Calculated properties

ordered HfTe0.5Se2.5 in Pm by rVV10 → bulk modulus B 33 GPa
rocksalt LaSb in Fm-3m by PET-OMAD-S (machine-learned potential) → atomic volume 34.1 Å³/atom [observed: volume = 34.17 Å³/atom (diffraction)]
InCu4La in F-43m, +2% biaxial strain in the (001) plane, other dimensions held by r2SCAN → wavenumber of the lowest-lying optical phonon at the Brillouin zone centre (negative if imaginary) 92.18 cm^-1
TiMgCs2Te4 in I-42m by PET-OMat-S (machine-learned potential) → wavenumber of the lowest-lying optical phonon at the Brillouin zone centre (negative if imaginary) 29.37 cm^-1
CdCa2SeO6 in R-3 by PBEsol → effective mass of electrons 0.50 mₑ
AgCuLa2Mg2P4 in Cm by PET-OMAD-S (machine-learned potential) → ΔH_f -0.92 eV/atom
In4TeN3 in Pm-3m by HSE06 → DOS within ~0.4 eV of E_F 0.113 states/eV per atom
InPdHf in Cmcm by MACE-MPA-0 (machine-learned potential) → bulk modulus B 112 GPa